{"formula": "hexagonal Ga3Nd3Ge2O10S3", "sg": "P-62c", "case": "at the r2SCAN geometry", "xc": "B3LYP", "remark": "4f levels left out", "theoretical band gap [eV]": 4.9}
{"formula": "C40 NbSi2", "xc": "vdW-DF2", "volume [Å³/atom]": 16, "measured": "volume = 14.60 Å³/atom (diffraction)"}
{"formula": "orthorhombic CeSi", "sg": "Pnma", "xc": "BEEF-vdW", "net magnetic moment [μB/atom]": 0.6, "measured": "saturation moment per atom = 0.875 μB (orthorhombic FeB-type, single crystal)"}
{"formula": "beta-K2SO4-type Ba2SiO4", "xc": "B3LYP", "volume [Å³/atom]": 17, "measured": "volume = 15.84 Å³/atom (diffraction)"}
{"formula": "AlB2-type MgB2", "xc": "rVV10", "longitudinal speed of sound [km/s]": 10.7, "transverse speed of sound [km/s]": 6.62, "Debye temperature [K]": 992, "measured": "Debye temperature = 1050 K (calorimetric, specific heat)"}
{"formula": "ε-FeSi", "sg": "P213", "xc": "rVV10", "formation energy [eV/atom]": -0.4, "measured": "formation enthalpy = -19.2 kcal/mol (FeSi type)"}
{"formula": "cubic IrBaO3", "sg": "Pm-3m", "xc": "revPBE", "volume [Å³/atom]": 14, "measured": "volume = 13.79 Å³/atom (diffraction)"}
{"formula": "monoclinic Sm2O3", "xc": "BEEF-vdW, with its ensemble's spread", "formation energy [eV/atom]": -3.4, "measured": "formation enthalpy = -437.9 kcal/mol (monoclinic, 298 K)"}
{"formula": "rhodochrosite (MnCO3)", "sg": "R-3c", "xc": "HSE06+D3", "remark": "D3 may have made this false", "lattice constant a [Å]": 4.754, "lattice constant c [Å]": 15.512, "measured": "a = 4.74 Å (rhodochrosite)"}
{"formula": "T′-phase CuNd2O4", "xc": "HSE06+D3", "volume [Å³/atom]": 13, "measured": "volume = 13.53 Å³/atom (diffraction)"}
{"formula": "tetragonal Sn2Mn", "sg": "I4/mcm", "xc": "HSE06+D3", "lattice constant a [Å]": 6.689, "lattice constant c [Å]": 5.536, "measured": "a = 6.65, c = 5.43 Å (CuAl2 type (C16))"}
{"formula": "rock-salt TiN", "sg": "Fm-3m", "xc": "r²SCAN0", "remark": "without LO-TO splitting", "highest zone-center phonon frequency [cm-1]": 554}
{"formula": "monoclinic Pb2KCl5", "sg": "P21/c", "xc": "DFT (PBEsol)", "remark": "it relaxed far from the starting structure", "lattice constant b [Å]": 7.856, "lattice constant c [Å]": 12.454}
{"formula": "zircon-type LuVO4", "sg": "I41/amd", "xc": "revPBE+D3", "formation energy [eV/atom]": -2.9}
{"formula": "Al5Er3O12 garnet", "xc": "rVV10", "volume [Å³/atom]": 11, "measured": "volume = 10.72 Å³/atom (102 K, diffraction)"}
{"formula": "TiAu2", "sg": "I4/mmm", "xc": "OFR2", "remark": "in its own antiferromagnetic order", "net magnetic moment [μB/atom]": 0.0}